With PBEsol, we obtain for Mo [Fm-3m] a DOS within ~0.2 eV of EF of 1.244 states/eV per atom and an average band velocity magnitude at EF of 5.524 10⁵ m/s.
With HSEsol, we obtain for monoclinic NiP2 [C2/c] a calculated smallest direct gap of 1.307 eV. Measurements on it find an optical gap of 0.73 eV (298 K).
With MACE-MPA-0 (machine-learned potential), we obtain for HfWTi2O8 [Cm] (+3% uniaxial strain along [010]) a volume of 13.7 Å^3/atom.
Calculations on Na2Pt [P63/mmc] with PBE yield a volume of 21.6 Å^3/atom.
With MACE-MPA-0 (machine-learned potential), we obtain for orthorhombic PtSi [Pnma] a volume of 15.2 Å^3/atom. In experiments on it, the volume is 14.79 Å³/atom (diffraction).
Calculations on WNb3Se7Te [P3m1] (+0.75% biaxial strain in the (0001) plane) with r2SCAN+D3(BJ) yield a calculated energy gap of 0.00 eV.
With RPBE, we obtain for CuSn2 [I4/mmm] a DOS within ~0.2 eV of EF of 0.417 states/eV per atom and an average band velocity magnitude at EF of 9.172 10⁵ m/s.
Calculations on InGaO3 [Cm] (+1.5% biaxial strain in the (100) plane) with AM05 yield a calculated energy gap of 0.85 eV. Experimentally, unstrained InGaO3 (β-Ga2O3 type, C2/m) has a band gap of 3.3 eV (approximate).
With PBE, we obtain for Dy2Mn12P7 [P-6] an a of 9.278 Å and a lattice parameter c of 3.599 Å.
Calculations on TlNaCl2 [P4/mmm] with HSE06@PBE yield a calculated smallest direct gap of 4.158 eV.
With PET-OMAD-S+D3(BJ) (machine-learned potential), we obtain for Sb2SSeTe [R3m] a B0 of 40 GPa.
With PET-OMAD-S (machine-learned potential), we obtain for ordered Sn0.125Ge0.875 [P-43m] a volume of 24.2 Å^3/atom.
With LDA, we obtain for Ru2PtNi [P3m1] (-1% biaxial strain in the (0001) plane) a calculated energy gap of 0.00 eV.
With HSE06, we obtain for a 2D sheet of GeO an ionisation energy of 6.24 eV.
With PBEsol, we obtain for ordered Si0.25Ge0.75 [P-4m2] a calculated smallest direct gap of 0.572 eV.
Calculations on Bi2AuAlSe5 [P3m1] (on the lattice of Y2AuAlSe5) with PBEsol (remark: doubtful) yield a DOS within ~0.2 eV of EF of 0.144 states/eV per atom.
With PBE, we obtain for LuNi2C [P6_222] a formation enthalpy of -0.35 eV atom⁻¹.
With BLYP, we obtain for Ta2W2Mo [I4mm] a DOS within ~0.2 eV of EF of 0.524 states/eV per atom.
With WC, we obtain for K4AgInH8 [Cmmm] a formation enthalpy of -0.03 eV atom⁻¹.
With SevenNet-0 (machine-learned potential), we obtain for ordered SnZr0.5Ti0.5O3 [Amm2] (+1.5% biaxial strain in the (001) plane) a total energy per atom referenced to zero strain of 3.950 meV per atom and an avg. in-plane stress (+ = tension) of 2.925 GPa.
Calculations on ordered Cd0.5Zn0.5Se [P3m1] with r²SCAN yield a formation enthalpy of -0.77 eV atom⁻¹.
With LDA, we obtain for MgAl2S2Se2 [R-3m] (remark: doubtful: it includes the strain energy of another functional's geometry) a formation enthalpy of -1.14 eV atom⁻¹.
Calculations on Bi2IrCoO6 [P4mm] with r²SCAN yield a total magnetic moment per atom of 0.36 μB per atom.
With optB88-vdW, we obtain for GeSc4Te7 [P-3m1] an average electron effective mass of 0.75 m0.
With HSE06@PBE, we obtain for ordered Ga0.2Al0.8As [Imm2] (-0.5% uniaxial strain along [001]) a calculated energy gap of 1.99 eV.
Calculations on AgAuO [Cmme] with PBE yield an average electron effective mass of 0.42 m0.
With PBE, we obtain for YBi2FeO6 [R3] (on the lattice of LaBi2FeO6) a maximum site-projected spin moment of 3.953 μ_B.
With PBE0@PBE, we obtain for InAl2N3 [Cm] (+1.2% biaxial strain in the (010) plane) a calculated smallest direct gap of 3.349 eV.
Calculations on YInGa2O6 [P-3m1] with r²SCAN (remark: doubtful: it includes the strain energy of another functional's geometry) yield a formation enthalpy of -2.45 eV atom⁻¹.
With r²SCAN, we obtain for NiCO3 [R-3c] (spins alternating (10-10) planes) a maximum site-projected spin moment of 1.690 μ_B and an energy with respect to the ferromagnetically initialized state of -5.89 meV per Ni atom. As measured, NiCO3 (R-3c) has an ordered moment of 1.9 μB (for Ni, at 4.5 K, by neutron diffraction, on a powder).
With r²SCAN, we obtain for CaF2 [Fm-3m] a formation enthalpy of -4.23 eV atom⁻¹. Experiment gives it a formation enthalpy of -1220 kJ/mol (298 K).
Calculations on CsCl-type FeAl (+2% biaxial strain in the (110) plane) with PBEsol (remark: doubtful) yield an avg. in-plane stress (+ = tension) of 7.421 GPa.